{"compound": "ordered In0.2Ga0.8Sb", "space_group": "Cm", "system": "Hg incorporated on the Ga sublattice (site 3 of 4), 1 in 12", "method": "DFT (PBEsol)", "lattice constant a [Å]": 7.624, "lattice constant b [Å]": 4.407, "lattice constant c [Å]": 18.08, "mean distance from the doped site to its 4 nearest neighbours [Å]": 2.755, "change in volume per atom [%]": 0.664}
{"compound": "K3TaO8", "space_group": "I-42m", "system": "Cs incorporated on the K sublattice (4-fold site), 1 in 6", "method": "DFT (r2SCAN)", "lattice constant a [Å]": 6.941, "lattice constant c [Å]": 7.830, "mean distance from the doped site to its 4 nearest neighbours [Å]": 2.892, "change in volume per atom [%]": 4.659}
{"compound": "TiZrCN", "space_group": "R3m", "system": "Sn substituting for Zr, 1 in 7", "method": "DFT (r2SCAN)", "lattice constant a [Å]": 3.169, "lattice constant c [Å]": 15.54, "mean distance from the doped site to its 6 nearest neighbours [Å]": 2.275, "change in volume per atom [%]": 0.223}
{"compound": "ordered MoS0.25Se1.75", "space_group": "Pm", "system": "Cl incorporated on the Se sublattice (site 5 of 7), 1 in 14", "method": "rev-vdW-DF2", "lattice constant a [Å]": 5.671, "lattice constant b [Å]": 3.280, "lattice constant c [Å]": 12.90, "mean distance from the doped site to its 3 nearest neighbours [Å]": 2.527, "change in volume per atom [%]": -0.884}
{"compound": "RbMo3Te3", "space_group": "P63/m", "system": "La incorporated on the Rb sublattice, 1 in 4", "method": "DFT (PBEsol)", "lattice constant a [Å]": 9.465, "lattice constant c [Å]": 4.555, "mean distance from the doped site to its 9 nearest neighbours [Å]": 3.449, "change in volume per atom [%]": -7.504}
{"compound": "ZrGeO4", "space_group": "I41/a", "system": "Ga incorporated on the Ge sublattice, 1 in 4", "method": "DFT (PBEsol)", "lattice constant a [Å]": 4.895, "lattice constant c [Å]": 10.51, "mean distance from the doped site to its 4 nearest neighbours [Å]": 1.860, "change in volume per atom [%]": 0.855}
{"compound": "Cu2GaAlO4", "space_group": "P-3m1", "method": "DFT (PBE)", "lattice constant a [Å]": 2.948, "lattice constant c [Å]": 11.48, "density [g/cm³]": 5.529, "mean distance to the nearest neighbour [Å]": 1.898, "shortest distance between two atoms [Å]": 1.871}
{"compound": "ordered In0.75Ga0.25As", "space_group": "R3m", "system": "P incorporated on the As sublattice (site 4 of 4), 1 in 16", "method": "DFT (r2SCAN)", "lattice constant a [Å]": 4.236, "lattice constant c [Å]": 41.52, "mean distance from the doped site to its 4 nearest neighbours [Å]": 2.516, "change in volume per atom [%]": -0.688}
{"compound": "B2 YAu", "space_group": "Pm-3m", "experiment": "a = 3.559 Å (diffraction)", "method": "DFT (PBEsol)", "lattice constant a [Å]": 3.551}
{"compound": "TiMoN2", "space_group": "P-6", "system": "Hf incorporated on the Ti sublattice (site 1 of 3), 16.7% Hf", "method": "DFT (PBEsol)", "lattice constant a [Å]": 5.089, "lattice constant c [Å]": 5.577, "mean distance from the doped site to its 6 nearest neighbours [Å]": 2.151, "change in volume per atom [%]": 2.009}
{"compound": "PbGe", "space_group": "P3m1", "method": "DFT (PBEsol)", "lattice constant a [Å]": 3.923, "lattice constant c [Å]": 11.89, "density [g/cm³]": 8.796, "mean distance to the nearest neighbour [Å]": 2.795, "shortest distance between two atoms [Å]": 2.548}
{"compound": "CoCu", "space_group": "P-3m1", "method": "DFT (PBE)", "lattice constant a [Å]": 2.521, "lattice constant c [Å]": 12.50}
{"compound": "CoAl5", "system": "(001) thin film, about 13 Å thick ({111} on the underlying cubic axes)", "method": "DFT (PBEsol)", "lattice constant a [Å]": 2.812, "lattice constant b [Å]": 4.726, "mean distance to the nearest neighbour [Å]": 2.573, "height between the outermost atoms [Å]": 11.25}
{"compound": "CaCo2O4", "space_group": "Cmcm", "method": "DFT-LDA", "lattice constant a [Å]": 2.896, "lattice constant b [Å]": 9.329, "lattice constant c [Å]": 9.346, "density [g/cm³]": 5.837, "mean distance to the nearest neighbour [Å]": 1.921, "mean distance from Ca to its 8 nearest neighbours [Å]": 2.338}
{"compound": "KBa2Nb3O9", "space_group": "P-3m1", "method": "DFT (PBEsol)", "lattice constant a [Å]": 5.718, "lattice constant c [Å]": 7.008}
{"compound": "Hf3SSe5", "space_group": "P3m1", "system": "Br incorporated on the Se sublattice (site 1 of 5), 1 in 20", "method": "r2SCAN+D3(BJ)", "lattice constant a [Å]": 3.726, "lattice constant c [Å]": 18.51, "mean distance from the doped site to its 3 nearest neighbours [Å]": 2.785, "change in volume per atom [%]": -0.206}
{"compound": "CaBaZr2O6", "space_group": "P4/mmm", "method": "DFT (PBEsol)", "lattice constant a [Å]": 4.146, "lattice constant c [Å]": 8.286, "density [g/cm³]": 5.316, "mean distance to the nearest neighbour [Å]": 2.229, "mean distance from Ca to its 12 nearest neighbours [Å]": 2.890}
{"compound": "Ga3Al2P3As2", "space_group": "Cm", "system": "Ni substituting for Al (next to 1 As and 3 P), 1 in 6", "method": "DFT (r2SCAN)", "lattice constant a [Å]": 12.93, "lattice constant b [Å]": 3.917, "lattice constant c [Å]": 9.532, "mean distance from the doped site to its 4 nearest neighbours [Å]": 2.279, "change in volume per atom [%]": -1.282}
{"compound": "In3Ga3Se2Te4", "space_group": "Cm", "method": "r2SCAN+D3(BJ)", "lattice constant a [Å]": 18.19, "lattice constant b [Å]": 4.087, "lattice constant c [Å]": 10.59, "density [g/cm³]": 5.300, "mean distance to the nearest neighbour [Å]": 2.612, "β of the conventional cell [°]": 103.3}
{"compound": "MgHg2", "space_group": "I4/mmm", "experiment": "a = 3.83, c = 8.78 Å (C11, CaC2 type)", "method": "DFT (PBE)", "lattice constant a [Å]": 3.907, "lattice constant c [Å]": 8.952}
{"compound": "ordered Sn0.625Si0.375", "space_group": "P-43m", "system": "B incorporated on the Si sublattice, 1 in 12", "method": "DFT (PBEsol)", "lattice constant a [Å]": 6.074, "mean distance from the doped site to its 4 nearest neighbours [Å]": 2.313, "change in volume per atom [%]": -2.623}
{"compound": "ordered Hg0.5Mg0.5Se", "space_group": "P3m1", "system": "Sb incorporated on the Mg sublattice, 1 in 9", "method": "DFT (r2SCAN)", "lattice constant a [Å]": 4.352, "lattice constant c [Å]": 6.948, "mean distance from the doped site to its 4 nearest neighbours [Å]": 2.797, "change in volume per atom [%]": 2.061}
{"compound": "NiZnSe2", "space_group": "R-3m", "system": "In substituting for Zn, under -1.6% of biaxial strain in the (0001) plane ({111} on the underlying cubic axes), 1 in 7", "method": "DFT (PBE)", "lattice constant a [Å]": 3.573, "lattice constant c [Å]": 18.90, "mean distance from the doped site to its 6 nearest neighbours [Å]": 2.810, "change in volume per atom [%]": 1.778}
{"compound": "Mn3Sn", "space_group": "P63/mmc", "method": "DFT (PBEsol)", "lattice constant a [Å]": 5.368, "lattice constant c [Å]": 4.248, "density [g/cm³]": 8.883, "mean distance to the nearest neighbour [Å]": 2.497, "shortest distance between two atoms [Å]": 2.433}
{"compound": "Ga3B4As7", "space_group": "Cm", "method": "DFT (PBEsol)", "lattice constant a [Å]": 6.296, "lattice constant b [Å]": 3.635, "lattice constant c [Å]": 21.27}
{"compound": "Hf2TiSnS8", "space_group": "P2/m", "method": "PBE+D3(BJ)", "lattice constant a [Å]": 8.369, "lattice constant b [Å]": 3.562, "lattice constant c [Å]": 8.523, "density [g/cm³]": 5.112, "mean distance to the nearest neighbour [Å]": 2.488, "β of the conventional cell [°]": 94.33}
{"compound": "LaYO3", "space_group": "P-3m1", "method": "DFT (PBEsol)", "lattice constant a [Å]": 3.780, "lattice constant c [Å]": 11.84}
{"compound": "ordered Ga0.4Al0.6As", "space_group": "R3m", "method": "DFT (PBE)", "lattice constant a [Å]": 4.059, "lattice constant c [Å]": 49.67, "density [g/cm³]": 4.182, "mean distance to the nearest neighbour [Å]": 2.483, "shortest distance between two atoms [Å]": 2.481}
{"compound": "AgCuAl2", "space_group": "P-6m2", "system": "In incorporated on the Ag sublattice, 25% In", "method": "DFT (PBEsol)", "lattice constant a [Å]": 2.891, "lattice constant c [Å]": 8.514, "mean distance from the doped site to its 12 nearest neighbours [Å]": 2.909, "change in volume per atom [%]": 4.482}
{"compound": "Al3N2As", "space_group": "Cm", "system": "S incorporated on the As sublattice, 1 in 5", "method": "DFT (PBE)", "lattice constant a [Å]": 5.810, "lattice constant b [Å]": 10.28, "lattice constant c [Å]": 3.361, "mean distance from the doped site to its 4 nearest neighbours [Å]": 2.380, "change in volume per atom [%]": -0.575}
{"compound": "H2NiO2", "space_group": "P-3m1", "experiment": "a = 3.117 Å (brucite type), density = 3.94 g/cm³ (X-ray)", "method": "rev-vdW-DF2", "lattice constant a [Å]": 3.143, "lattice constant c [Å]": 4.445, "density [g/cm³]": 4.049, "mean distance to the nearest neighbour [Å]": 1.198, "mean spacing of the layers [Å]": 4.445}
{"compound": "ordered Mg0.5Zn0.5O", "space_group": "R-3m", "method": "DFT (PBE)", "lattice constant a [Å]": 3.038, "lattice constant c [Å]": 29.72, "density [g/cm³]": 5.104, "mean distance to the nearest neighbour [Å]": 2.138, "shortest distance between two atoms [Å]": 2.121}